{"formula": "rhombohedral NiPtK4", "sg": "No. 166", "case": "(11-20) face, 5.3-Å-thick slab", "xc": "PBEsol", "conduction band minimum below the vacuum level [eV]": 1.9}
{"formula": "monoclinic ordered Zr0.5Ti0.5O2", "sg": "No. 4", "case": "(001) face, 10.3-Å-thick slab", "xc": "r2SCAN", "conduction band minimum below the vacuum level [eV]": 1.4}
{"formula": "fluorite cadmium fluoride", "case": "(111) face, 6.2-Å-thick slab", "xc": "rVV10", "conduction band minimum below the vacuum level [eV]": 5.2, "measured": "CdF2 (fluorite, Fm-3m): electron affinity 4 eV (single crystal, photoemission yield)"}
{"formula": "rhombohedral ordered InTe0.5Se0.5", "sg": "No. 160", "case": "ultrathin sheet, 1L nanosheet", "xc": "PBE+D3(BJ)", "remark": "doubtful", "conduction band minimum below the vacuum level [eV]": 4.2}
{"formula": "fluorite strontium fluoride", "case": "(110) face, 10.0-Å-thick slab", "xc": "PBEsol", "conduction band minimum below the vacuum level [eV]": 0.8}
{"formula": "γ-InSe", "sg": "R3m", "case": "sheet, 2 layers", "xc": "PBE+D3(BJ)", "conduction band minimum below the vacuum level [eV]": 4.6, "measured": "InSe (layered, R3m): electron affinity 4.45 eV (few layers)"}
{"formula": "Si2CGe", "sg": "Pmn21", "case": "(100) surface, 6.7 Å film", "xc": "PBEsol", "conduction band minimum below the vacuum level [eV]": 4.4}
{"formula": "gamma-gallium selenide", "case": "ultrathin sheet, 1L nanosheet", "xc": "r2SCAN+rVV10", "conduction band minimum below the vacuum level [eV]": 3.6, "measured": "GaSe (phase not stated): electron affinity 3.35 eV"}